Within r2SCAN meta-GGA, the NiCuO4 (110) surface (space group Imma) (4.0 Å slab) is found to have a magnetic moment per atom of 0.17 μB per atom.
Within SevenNet-0 (machine-learned potential), a neutral Si vacancy defect in FeSi-type ruthenium monosilicide (32-atom simulation cell, Si-rich chemical potentials) is found to have a formation energy E_f of 1.75 eV.
Within r2SCAN+D3(BJ), bismuth tellurochloride (space group P6_3mc) is found to have a computed smallest direct gap of 1.541 eV. When it is measured, the band gap is 0.7 eV (polar hexagonal layered, optical spectroscopy).
PtNi6 (space group C2/m) was studied in MACE-MPA-0 (machine-learned potential) (remark: without LO-TO splitting), where its highest Γ-point phonon frequency equals 256 cm-1.
CaZrPt6B (space group P4mm) was studied in DFT (PBEsol), where its average DOS within approximately ±0.4 eV of the Fermi level equals 0.320 states/eV per atom.
Within SCAN, a neutral O vacancy defect (next to 2 Sb and 1 Zn) in zinc antimonite (space group P4_2/mbc) (28 atoms per supercell) is found to have a computed max. energy gap near EF of 1.357 eV and a computed occupied-unoccupied gap of 1.357 eV.
Within RPBE, Cs2ZrPAs (space group Immm) is found to have an average DOS within approximately ±0.2 eV of the Fermi level of 1.146 states/eV per atom.
A neutral Sn vacancy defect in HfSnSi2O8 (space group I-4m2) (48-atom supercell, elemental reference states) was studied in DFT (PBE), where its formation energy E_f equals 11.68 eV.
Within PET-OMat-S (machine-learned potential), orthorhombic chromium arsenide is found to have an average volume per atom of 15.2 Å³ per atom. Measurements on it find a volume of 15.57 Å³/atom (diffraction).
A neutral Al vacancy defect (site 2 of 2) in MgAl3B8 (space group P6/mmm) (48 atoms per supercell) was studied in DFT (PBEsol), where its average DOS within approximately ±0.4 eV of the Fermi level equals 0.114 states/eV per atom.
Within PET-OMat-S+D3(BJ) (machine-learned potential), CsSrI3 (space group P1) (remark: doubtful) is found to have an E_form of -1.92 eV per atom.
Within HSE06 hybrid DFT, a sheet of Sb2Se3 (space group Pnma) (2 layers) (remark: doubtful: the step to a band edge, which was taken from another method's bands, may not hold here) is found to have a computed bandgap of 1.22 eV. In experiments on bulk Sb2Se3 (Pnma), the band gap is 1.2 eV (300 K).
the Fe3CoB2 (110) surface (space group Fmm2) (3.6 Å slab) was studied in r2SCAN meta-GGA, where its work function equals 4.15 eV.
Within DFT-LDA, a nanosheet of Hf3Se2S3Te (remark: doubtful) is found to have an ionization potential of 5.86 eV.
Within r2SCAN meta-GGA, the PtCuO2 (110) surface (space group Pmna) (4.9 Å slab) is found to have a work function of 5.11 eV.
Within DFT (PBEsol), the zinc tungstate (001) surface (space group P2/c) (9.8 Å slab) is found to have an ionization potential of 7.80 eV.